Simulation summary

CuMg₃N₈Ti₄ in P1 by PET-MAD-S 1.6 (machine-learned potential) → lowest optical phonon frequency at Γ (imaginary shown as negative) 106.6 cm⁻¹
ordered Si₀.₅Ge₀.₃₇₅Sn₀.₁₂₅ in Pmm2, +4.5% equibiaxial strain in (010), other strain components zero by PBEsol → E(ε) − E(0) 48.08 meV/atom, avg. in-plane stress (+ = tension) 6.841 GPa
AlCuSe₃Zn in Cm by B3LYP → calculated VBM–CBM gap 2.09 eV
CrPt4Zn in P4/mmm by LDA (remark: not the ground state) → density of states within about 0.2 eV of the Fermi energy 0.738 states/eV per atom, spin polarisation near the Fermi level 2.82 %, highest spin magnetic moment among all atomic sites 0.119 μB
GaSeTe in P1 by r²SCAN (remark: doubtful) → static dielectric constant ε0 17.0
beta-Li₃O₄Ta, +2% uniaxial strain parallel to [001] by r²SCAN → calculated minimum direct band gap 5.120 eV; vs experiment: unstrained Li3O4Ta (C2/c): smallest direct gap 4.85 eV (diffuse reflectance)
Al₅TaTi₄ in P4/mmm, +1.6% equibiaxial strain in (001), other strain components zero by PBEsol → density of states within about 0.2 eV of the Fermi energy 0.831 states/eV per atom, E(ε) − E(0) 6.755 meV/atom, avg. in-plane stress (+ = tension) 4.460 GPa
Hg₆S₃Se₂Te in R3m by MACE-MPA-0 (machine-learned potential) → GH 13.25 GPa, polycrystalline Young's modulus (Hill) 35.90 GPa, C11 59.49 GPa, C12 33.69 GPa, C13 28.21 GPa, C33 70.82 GPa
La₃RuSn in Pm3̄m, at a pressure of 1 GPa by HSE06 → calculated VBM–CBM gap 0.00 eV
ordered ScSn₀.₇₅Ge₀.₂₅ in Pmm2 by MACE-MPA-0 (machine-learned potential) → lowest optical phonon frequency at Γ (imaginary shown as negative) 36.02 cm⁻¹
B13C2 in R-3m by HISS → density of states within about 0.4 eV of the Fermi energy 0.171 states/eV per atom, C11 564.9 GPa, C12 124.0 GPa, C13 75.25 GPa, C33 495.9 GPa, C44 -3.57 GPa
Tl3Bi in P63/mmc by PET-MAD-S 1.6 (machine-learned potential) → formation energy 0.04 eV per atom
AlBi₂GaN₅Sc in Cm by BLYP → calculated VBM–CBM gap 0.15 eV
Au₇Cu in Fmmm by EAM (force field) (remark: without LO-TO splitting) → highest phonon wavenumber at q = 0 (without LO–TO splitting) 141 cm⁻¹
Co₄NbW₂ in I4mm by MS-PBEl → density of states within about 0.2 eV of the Fermi energy 0.709 states/eV per atom, spin polarisation near the Fermi level -2.94 %, highest spin magnetic moment among all atomic sites 1.760 μB
CrRbSe₄Sn in P1, ordered, space group P1, 67% unlike pairs by HSE06 → highest spin magnetic moment among all atomic sites 3.164 μB
Hg₂MgPb₂Se₅ in I4̄m2 by TPSSh → calculated VBM–CBM gap 1.31 eV
F₇GaRbSc in Immm by PBEsol → average volume per atom 13.4 Å3/atom
C4H4N6O5 in P21/c by rVV10 → electron effective mass m* 1.93 m_0
wurtzite InSb, +2.4% uniaxial strain parallel to [0001] by LDA → E(ε) − E(0) 4.343 meV/atom, uniaxial stress (+ tensile, − compressive) 1.953 GPa
Cu₂GeS₂Te in Imm2 by SG4 (remark: doubtful: the gap is so narrow that the bands may be crossed or inverted) → calculated VBM–CBM gap 0.11 eV
Ge₃Se₃SnTe in Pm, (001) biaxial strain, ε = +2.4% by rev-vdW-DF2 → average volume per atom 26.8 Å3/atom
Cd₂S₂SeSn in I4mm, +1.5% equibiaxial strain in (110), other strain components zero by r²SCAN → mean nearest-neighbour (NN) spacing 2.755 angstrom, minimum first-shell distance around Sn 2.721 angstrom, largest Sn–ligand distance in the first coordination shell 3.122 angstrom
Ba₂F₂O₃Ti in P4/nmm by HSE06 → D_calc 5.428 g/cm3, mean nearest-neighbour (NN) spacing 2.251 angstrom, unit-cell parameter a 3.887 angstrom, c lattice constant 16.55 angstrom, d_avg (Ba site to first-shell neighbours) 2.690 angstrom
MgPb₃S₄ in C2/m, (001) biaxial strain, ε = +2% by rSCAN → calculated VBM–CBM gap 1.25 eV
Nb4W2Si3Ge in Immm by PET-MAD-S 1.6 (machine-learned potential) → average volume per atom 15.4 Å3/atom
HfO₁₀Ti₂Zr₂ in R3m, at a pressure of 15 GPa by HSE06 → calculated minimum direct band gap 3.461 eV
BrI₃Na₂Sn in I4mm by PET-OMat-S (machine-learned potential) → average volume per atom 44.7 Å3/atom
AuSbZr in Pnma by PET-MAD-S 1.6 (machine-learned potential) → lowest optical phonon frequency at Γ (imaginary shown as negative) 22.08 cm⁻¹
SrMgSn2Se4 in Cmmm, +3% biaxial strain in the (100) plane by r²SCAN → largest Sn–ligand distance in the first coordination shell 3.069 angstrom, εzz (z normal to the (100) plane) -1.986 %
Cd₅SSe₅Zn in P3m1, (0001) biaxial strain, ε = -3% by PBEsol (remark: doubtful: two programs disagree under PBEsol) → E(ε) − E(0) 13.51 meV/atom
ordered Cd₀.₂₅Hg₀.₇₅S in R3m, -2.4% uniaxial strain parallel to [112̄0] by Stillinger-Weber (force field) → E(ε) − E(0) 3.578 meV/atom, uniaxial stress (+ tensile, − compressive) -1.899 GPa